First-principles data

DFT-PBEsol gives the (11-20) surface of CdHgSTe (space group R3m) (4.4 Å film) a theoretical minimum direct band gap of 1.575 eV.
DFT-PBEsol gives wurtzite AlAs a theoretical minimum direct band gap of 1.704 eV. When AlAs (zincblende, F-43m) is measured, the smallest direct gap is 2.95 eV (300 K).
HSE06@PBE predicts that the (0001) surface of alpha-quartz GeO2 (space group P3121) (9.5 Å film) has a theoretical minimum direct band gap of 5.463 eV. Experiment gives bulk GeO2 (hexagonal, quartz type, P3121) a band gap of 6.6 eV.
DFT (LDA) gives a (111)-oriented surface of frankdicksonite (BaF2) (7.2 Å film) a theoretical minimum direct band gap of 6.109 eV. In experiments on bulk BaF2 (Fm-3m), the smallest direct gap is 11.0 eV (far-UV reflectance).
DFT (r2SCAN) gives Pb2SSe (space group P4/nmm) a theoretical minimum direct band gap of 0.506 eV. In the lab, PbS0.5Se0.5 (alloy, Fm-3m) shows a band gap of 0.33 eV (300 K).
hybrid DFT (HSE06) predicts that the Cd3SSeTe(11-20) surface (space group P3m1) (8.8 Å film) has a theoretical minimum direct band gap of 2.156 eV.
GLLB-SC gives the anatase TiO2(110) surface (6.7 Å film) a theoretical minimum direct band gap of 4.258 eV. As measured, bulk TiO2 (anatase, I41/amd) has a smallest direct gap of 3.98 eV (experiment quoted from earlier work).
hybrid DFT (HSE06) predicts that a (0001) film of Al2O3 (about 9 Å thick) has a theoretical minimum direct band gap of 6.493 eV.